Calculated properties

Crystal; Symmetry; Theory; Remark; Result; measured
tetragonal GdAg6Ge2 (gadolinium silver germanide); I4/mmm; r²SCAN; -; "maximum local magnetic moment 7.14 Bohr magnetons; magnetic polarization J 0.00 T; magnitude of the spin polarization at the Fermi level 0.0 %; FM stabilisation energy against the most favourable competing order -7 meV per magnetic atom"; -
triclinic Cs14Cu11O13 (cesium copper oxide); P1; r²SCAN; the magnetic order is undecided; "maximum local magnetic moment 0.50 Bohr magnetons; magnetic polarization J 0.01 T; FM stabilisation energy against the most favourable competing order 0.0 meV per magnetic atom"; -
inverse Heusler Mn2RhGa; -; r²SCAN; -; "maximum local magnetic moment 3.85 Bohr magnetons; magnetic polarization J 0.14 T; magnitude of the spin polarization at the Fermi level 4 %; FM stabilisation energy against the most favourable competing order -30 meV per magnetic atom"; -
monoclinic Mg2FeGeO6; Cc; r²SCAN; -; "maximum local magnetic moment 2.79 Bohr magnetons; magnetic polarization J 0.00 T; FM stabilisation energy against the most favourable competing order -128 meV per magnetic atom"; -
rhombohedral FrGdV2O7 (francium gadolinium vanadium oxide); R3m; r²SCAN; the magnetic order is undecided; "maximum local magnetic moment 6.85 Bohr magnetons; magnetic polarization J 0.36 T; FM stabilisation energy against the most favourable competing order 0.0 meV per magnetic atom"; -
monoclinic Rb2O3(ClO4); P2_1/m; r²SCAN; the magnetic order is undecided; "maximum local magnetic moment 0.29 Bohr magnetons; magnetic polarization J 0.00 T; FM stabilisation energy against the most favourable competing order 0.0 meV per magnetic atom"; -
CrTi2O6; P42/mnm; r2SCAN+U; -; "maximum local magnetic moment 1.75 Bohr magnetons; magnetic polarization J 0.26 T; FM stabilisation energy against the most favourable competing order 4.9 meV per magnetic atom"; -
tetragonal LaCo2B2C; I4/mmm; r²SCAN; -; "maximum local magnetic moment 1.21 Bohr magnetons; magnetic polarization J 0.00 T; magnitude of the spin polarization at the Fermi level 0.0 %; FM stabilisation energy against the most favourable competing order -43 meV per magnetic atom"; -
monoclinic KPd3O6 (potassium palladium oxide); C2/m; HSE06+D3; -; "maximum local magnetic moment 0.56 Bohr magnetons; magnetic polarization J 0.00 T; FM stabilisation energy against the most favourable competing order 0.0 meV per magnetic atom"; -
orthorhombic Ba4CoO5 (barium cobalt oxide); Immm; r²SCAN; the magnetic order is undecided; "maximum local magnetic moment 1.42 Bohr magnetons; magnetic polarization J 0.10 T; magnitude of the spin polarization at the Fermi level 65 %; FM stabilisation energy against the most favourable competing order 0.0 meV per magnetic atom"; -
orthorhombic TcMnP (technetium manganese phosphide); Pnma; r²SCAN; -; "maximum local magnetic moment 3.75 Bohr magnetons; magnetic polarization J 0.00 T; magnitude of the spin polarization at the Fermi level 0.0 %; FM stabilisation energy against the most favourable competing order -104 meV per magnetic atom"; -
β-nickel diphosphate; -; r2SCAN+U; -; "maximum local magnetic moment 1.74 Bohr magnetons; magnetic polarization J 0.00 T; FM stabilisation energy against the most favourable competing order -2 meV per magnetic atom"; -
tetragonal intermetallic Ta6Fe2Ni; I4/mcm; r²SCAN; -; "maximum local magnetic moment 1.11 Bohr magnetons; magnetic polarization J 0.00 T; magnitude of the spin polarization at the Fermi level 0.0 %; FM stabilisation energy against the most favourable competing order -26 meV per magnetic atom"; -
MnCoRhSb; F-43m; r²SCAN; -; "maximum local magnetic moment 3.88 Bohr magnetons; magnetic polarization J 1.19 T; magnitude of the spin polarization at the Fermi level 100 %; FM stabilisation energy against the most favourable competing order 190 meV per magnetic atom"; MnCoRhSb (alloy, F-43m): saturation moment per atom 1.375 μB (5 K, SQUID magnetometry)
rhombohedral Co3Sn2S2 (cobalt tin sulfide); R-3m; r²SCAN; -; "maximum local magnetic moment 0.44 Bohr magnetons; magnetic polarization J 0.11 T; magnitude of the spin polarization at the Fermi level 100 %; FM stabilisation energy against the most favourable competing order 4 meV per magnetic atom"; ordered moment 0.33 μB (rhombohedral shandite, single crystal, for Co, 10 K, SQUID hysteresis loop), net moment 0.129 μB/atom (roughly, at 2 K, by SQUID magnetometry, on a single crystal)
tetragonal CsCuFeF6 (cesium copper iron fluoride); P4_1; r²SCAN; -; "maximum local magnetic moment 3.95 Bohr magnetons; magnetic polarization J 0.00 T; FM stabilisation energy against the most favourable competing order -46 meV per magnetic atom"; -
orthorhombic Gd3AlO6 (gadolinium aluminum oxide); Cmc2_1; r²SCAN; the magnetic order is undecided; "maximum local magnetic moment 6.86 Bohr magnetons; magnetic polarization J 0.00 T; FM stabilisation energy against the most favourable competing order -3 meV per magnetic atom"; -
monoclinic ordered Rb0.5Na3.5CoO3; C2/m; GGA-PBE; -; "maximum local magnetic moment 2.16 Bohr magnetons; magnetic polarization J 0.00 T; FM stabilisation energy against the most favourable competing order -12 meV per magnetic atom"; -
monoclinic LuFe2O4 (lutetium iron oxide); P2/m; r2SCAN+U; -; "maximum local magnetic moment 3.85 Bohr magnetons; magnetic polarization J 0.00 T; FM stabilisation energy against the most favourable competing order -79.4 meV per magnetic atom"; LuFe2O4 (R-3m): net moment 0.414 μB/atom (a saturated moment, from the magnetisation)
rhombohedral AgMnF3 (silver manganese fluoride); R-3c; r2SCAN+U; -; "maximum local magnetic moment 4.25 Bohr magnetons; magnetic polarization J 0.00 T; FM stabilisation energy against the most favourable competing order -25.1 meV per magnetic atom"; -
KGdF4; P4/mmm; r²SCAN; -; "maximum local magnetic moment 6.88 Bohr magnetons; magnetic polarization J 0.87 T; FM stabilisation energy against the most favourable competing order 0.0 meV per magnetic atom"; -
orthorhombic ReMnB (rhenium manganese boride); Pnma; GGA-PBE; -; "maximum local magnetic moment 0.63 Bohr magnetons; magnetic polarization J 0.00 T; magnitude of the spin polarization at the Fermi level 0.0 %; FM stabilisation energy against the most favourable competing order -65 meV per magnetic atom"; -
monoclinic Cs13Fe2O5 (cesium iron oxide); P2; r²SCAN; -; "maximum local magnetic moment 3.14 Bohr magnetons; magnetic polarization J 0.00 T; magnitude of the spin polarization at the Fermi level 2 %; FM stabilisation energy against the most favourable competing order -104 meV per magnetic atom"; -
orthorhombic LiCuMnO4 (lithium copper manganese oxide); Imma; r2SCAN+U; -; "maximum local magnetic moment 2.65 Bohr magnetons; magnetic polarization J 0.17 T; FM stabilisation energy against the most favourable competing order -69 meV per magnetic atom"; -
tetragonal Tl2NiCl5 (thallium nickel chloride); P4/mmm; r2SCAN+U; -; "maximum local magnetic moment 1.10 Bohr magnetons; magnetic polarization J 0.00 T; FM stabilisation energy against the most favourable competing order -82 meV per magnetic atom"; -
Mn2BrCl3; P21; r2SCAN+U; -; "maximum local magnetic moment 4.48 Bohr magnetons; magnetic polarization J 0.00 T; FM stabilisation energy against the most favourable competing order -27 meV per magnetic atom"; -
monoclinic CuNi(SeO3)2; P2_1/c; r2SCAN+U; -; "maximum local magnetic moment 1.68 Bohr magnetons; magnetic polarization J 0.10 T; FM stabilisation energy against the most favourable competing order -12.5 meV per magnetic atom"; -
tetragonal Cu2CoI4 (copper cobalt iodide); I-42m; HSE; -; "maximum local magnetic moment 2.60 Bohr magnetons; magnetic polarization J 0.00 T"; -
tetragonal KCuCl2F; I4/mcm; r²SCAN; -; "maximum local magnetic moment 0.61 Bohr magnetons; magnetic polarization J 0.00 T; FM stabilisation energy against the most favourable competing order -111 meV per magnetic atom"; -
monoclinic V5F12 (vanadium fluoride); P2; r2SCAN+U; -; "maximum local magnetic moment 2.24 Bohr magnetons; magnetic polarization J 0.39 T; FM stabilisation energy against the most favourable competing order -24.7 meV per magnetic atom"; -
hexagonal LiMn3Co3P4 (lithium manganese cobalt phosphide); P-6m2; DFT-LDA; the magnetic order is undecided; "maximum local magnetic moment 0.91 Bohr magnetons; magnetic polarization J 0.06 T; magnitude of the spin polarization at the Fermi level 1 %; FM stabilisation energy against the most favourable competing order -15 meV per magnetic atom"; -
orthorhombic Fe2O3 (iron sesquioxide); Pbcn; GGA-PBE; -; "maximum local magnetic moment 3.10 Bohr magnetons; magnetic polarization J 0.00 T"; "Fe2O3 (maghemite): saturation magnetisation 0.478 T (300 K); Fe2O3 (α, R-3c): ordered moment 4.9 μB (for Fe, 4.2 K)"